[PBE+U] Rb3PtMnO4 (space group Cmcm): calculated gap between filled and empty bands at the mesh's k-points, which can be wider than the band gap (0 if under 0.1 eV) = 1.26 eV
[PBE+U] rhombohedral Rb₂TlCr₃F₁₂ (space group R3̄m, no. 166): volume = 17 Å³ per atom
[PBE] YAs (space group Fm-3m), on the lattice of YSb: calculated band gap = 0.0 eV
[PBEsol] monoclinic Al₆Sb₅As (space group Pm, no. 6), +3% axial strain along [100] at fixed cross-section: mean distance to the nearest neighbour = 2.626 Å, shortest distance from Al to its first shell of neighbours = 2.501 Å, longest distance from Al to its first shell of neighbours = 2.756 Å
[PBEsol+SOC] rock-salt TaC (space group Fm-3m): density of states within about 0.2 eV of the Fermi level = 0.324 states/eV per atom, mean Fermi velocity = 9.286 10⁵ m/s
[GFN1-xTB (tight binding)] WMo3S7Se (space group P3m1) (remark: doubtful: it relaxed to a cell whose proportions differ from the given one's by over 8%): volume = 18 Å³ per atom
[PBE] Mg5S3Se2 (space group R3m): mean electron mass = 0.23 electron masses
[WC] rhombohedral BaTiO₃ (space group R3m, no. 160), +1.5% (0001) biaxial strain: volume = 13 Å³ per atom [observed: unstrained BaTiO3 (R3m): volume = 12.84 Å³/atom (diffraction)]
[r2SCAN] monoclinic RbFeSn₃O₈ (space group Cm, no. 8): net moment = 0.0 μB per atom
[PBEsol] zinc blende Si₀.₅Ge₀.₅ (space group F4̄3m, no. 216): lattice constant a = 5.557 Å, density = 3.898 g/cm³, mean distance to the nearest neighbour = 2.406 Å
[LDA] chalcopyrite AgGaS2 (space group I-42d), -1% biaxial strain in the (001) plane: energy relative to the unstrained cell = 1.023 meV/atom, mean in-plane stress, positive in tension = -0.748 GPa
[PBE+D3] rhombohedral As₂SeTe₂ (space group R3̄m, no. 166) (remark: doubtful: it includes the strain energy of another functional's geometry): energy of formation = -0.1 eV per atom
[PET-OMat-S (machine-learned potential)] TbYNi4 (space group F-43m), +2% biaxial strain in the (001) plane: energy relative to the unstrained cell = 5.540 meV/atom, mean in-plane stress, positive in tension = 2.816 GPa
[SevenNet-0 (machine-learned potential)] monoclinic Bi₄AsO₄I (space group C2/m, no. 12): lowest optical phonon at the zone centre (negative if imaginary) = -61.52 cm⁻¹
[HSE06] orthorhombic In₃Ga₂P₃As₂ (space group Imm2, no. 44): calculated smallest direct gap = 1.223 eV
[PBE] orthorhombic K₂NaGaAs₂ (space group Ibam, no. 72): lattice constant a = 6.801 Å, lattice constant b = 15.04 Å, lattice constant c = 6.648 Å, density = 3.132 g/cm³, mean distance to the nearest neighbour = 2.896 Å [observed: a = 6.733, b = 14.809, c = 6.574 Å (diffraction, on the paper's own axes), density = 3.25 g/cm³ (X-ray density)]